Computed values

zinc-blende gallium antimonide, start: r²SCAN by GW (G0W0@r2SCAN) => calculated electronic band gap 0.9 eV; vs expt.: band gap 0.7 eV (ZnS type, 298 K)
lutetium aluminum carbide LuAl₃C₃ (space group No. 194) by G0W0 with spin-orbit coupling => calculated electronic band gap 0.8 eV
rock-salt strontium polonide by hybrid DFT (HSE06) => calculated electronic band gap 2.2 eV
Sc3GaO6 (space group Ia-3) by hybrid DFT (HSE06) => calculated electronic band gap 4.4 eV
GdHI₂ (space group No. 194) by hybrid DFT (HSE06) => calculated electronic band gap 3.7 eV
defect chalcopyrite mercury gallium selenide by hybrid DFT (HSE06) => calculated electronic band gap 1.9 eV; vs expt.: band gap 1.95 eV
La8Ga7RhO24 (space group P-1) by hybrid DFT (HSE06) => calculated electronic band gap 4.4 eV
calcium vanadium tungsten oxide Ca₁₂V₇WO₃₂ (space group No. 1) by hybrid DFT (HSE06) => calculated electronic band gap 2.1 eV